At the r2SCAN meta-GGA level, zirconium titanate (ZrTiO$_{4}$) [Pc, monoclinic] shows an ion-clamped dielectric constant (r²SCAN) of 5.56. At the r2SCAN meta-GGA level, WMgCaBaN$_{4}$ [P$\bar{1}$, triclinic] shows an ion-clamped dielectric constant (r²SCAN) of 5.38. According to r2SCAN meta-GGA, CaBi2O4 [C2/m] has an ion-clamped dielectric constant (r²SCAN) of 4.68. At the r2SCAN meta-GGA level, zircon-type tantalum borate shows an ion-clamped dielectric constant (r²SCAN) of 4.78. According to r2SCAN meta-GGA, BaZn2P2 [P-3m1] has an ion-clamped dielectric constant (r²SCAN) of 10.52. At the r2SCAN meta-GGA level, NH$_{4}$In$_{4}$Br$_{5}$ [P$\bar{4}$, tetragonal] shows an ion-clamped dielectric constant (r²SCAN) of 5.77. According to r2SCAN meta-GGA, SnTi$_{2}$CaO$_{6}$ [R3, rhombohedral] has an ion-clamped dielectric constant (r²SCAN) of 6.31. At the r2SCAN meta-GGA level, rhombohedral barium titanate [R3m, rhombohedral] shows an ion-clamped dielectric constant (r²SCAN) of 5.23. Experimentally, BaTiO3 (tetragonal perovskite, P4mm) has an electronic permittivity of 5.3 (single crystal, ellipsometry).